Computed values

Compound & Symmetry & System & lab value & Theory & Result \\
\hline
Sc2B3N5 & P21 & - & - & r²SCAN & formation energy per atom -1.56 eV/atom \\
CrTeI & P4$_{1}$2$_{1}$2 & - & - & r2SCAN+rVV10 & largest site-resolved magnetic moment 3.16 μ_B; magnetisation μ$_{0M}$ 0.40 T; energy by which FM order is favored over the best competing order 18 meV per magnetic atom \\
V6CSb2Te2 & R-3m & - & - & GGA-PBEsol & density 7.46 g/cm^3; energy relative to the most stable decomposition products 138 meV per atom; density of states at the Fermi energy 0.72 per eV per atom \\
LaYNi$_{2}$Te$_{5}$ & Cmcm & - & - & r2SCAN+rVV10 & density 7.39 g/cm^3; energy relative to the most stable decomposition products 222 meV per atom; atomization energy per atom 4.30 eV/atom; density of states at the Fermi energy 0.27 per eV per atom \\
WMoS$_{4}$ & Pmm2 & - & - & r2SCAN+rVV10 & first-step O$_{2}$ uptake by mass 11.8 % \\
Ni$_{3}$(AsO$_{4}$)$_{2}$ & R$\bar{3}$m & - & Ni3(AsO4)2 (Cmce): volume 10.51 Å³/atom (diffraction) & r2SCAN+U & cell volume per atom 10.5 Å³/atom \\
ScGaN$_{2}$ & Pnma & - & - & r²SCAN & net magnetic moment μ 0.00 Bohr magnetons per atom \\
VPd$_{4}$Cu$_{3}$ & Im$\bar{3}$m & double counting: fixed, bands: pbesol, kelvin: 600 & - & PBEsol+DMFT at 600 K with a fixed double counting & magnetic-ion share of the DMFT DOS at the gap edge where that share is smaller (0 if gapless or if a wide band sets the gap) 0.00 % \\